* NiMg4O5 (100) (C2/m), 8.6 Å film: vdW-DF2 net moment 0.2 μB per atom
* Co8Ir4AlTaTi2 (Fmm2): r2SCAN meta-GGA net moment 0.6 μB per atom
* Ni3PtCo (R3m): HSE06 hybrid DFT net moment 0.9 μB per atom
* TiCoAl (I4mm), (100) surface, 5.6 Å film: HSE06 hybrid DFT net moment 0.7 μB per atom
* Re4USc (P6_3mc): mBEEF net moment 0.3 μB per atom
* GaFeMnV (F-43m): r²SCAN+rVV10 (remark: doubtful) net moment 1.1 μB per atom [observed: GaFeMnV (alloy, disordered L2_1-type Heusler, Fe/Mn mixed 50:50, Fm-3m): saturation moment per atom 0.23 μB (5 K, isothermal magnetization)]
* Ni5Pt2Fe2 (C2/m): r2SCAN meta-GGA net moment 1.2 μB per atom
* PdPtCoV (I-4m2): DFT (PBEsol) (remark: doubtful) net moment 0.1 μB per atom
* Co4PtNi8 (C2/m), (001) surface, 10.2 Å film: DFT (PBEsol) net moment 1.0 μB per atom
* Fe2EuP2 (I4/mmm): HSEsol net moment 1.4 μB per atom [observed: net moment 1.34 μB/atom (roughly, at 2 K, by magnetisation, on a polycrystal)]
* Ni3Fe2Mn (C2/m): DFT (PBEsol) (remark: doubtful) net moment 0.5 μB per atom
* Rh2NpGe2 (I4/mmm): DFT-LDA net moment 0.8 μB per atom
* CrSrBaO4 (110) (P2_1/m), 8.0 Å film: DFT (PBEsol) net moment 0.3 μB per atom
* Cu2Au5CoSc8 (I4/mmm): N12 net moment 0.0 μB per atom
* RhIr2Fe (110) (Pmm2), 8.7 Å film: rev-vdW-DF2 (remark: not the ground state) net moment 0.6 μB per atom
* CrEuO3 (Pnma): r2SCAN meta-GGA (remark: not the ground state) net moment 1.8 μB per atom
* YFe2BSi (I4mm), (100) surface, 5.6 Å film: HSE06 hybrid DFT net moment 0.9 μB per atom
* MoZrTi2Se8 (C2/m): DFT-LDA net moment 0.0 μB per atom
* Er2O2Se (P-3m1): HSE06 hybrid DFT net moment 1.2 μB per atom
* CrCoP (Pnma): HSE06 hybrid DFT net moment 1.3 μB per atom
* RuCoGa2 (Fm-3m), (110) surface, 4.1 Å film: r2SCAN meta-GGA net moment 0.6 μB per atom
* Ru2EuAs2, (101) slab, about 8 Å thick, with P for the outermost As: r2SCAN meta-GGA net moment 1.5 μB per atom
* Ta2TiTe4 (C2/m): optPBE-vdW net moment 0.2 μB per atom
* Ni5Ge (Cmmm), (100) surface, 3.5 Å film: HSE06 hybrid DFT (remark: doubtful: the cells may be in different spin or electronic states, so their differences needn't come from the stated change) net moment 0.7 μB per atom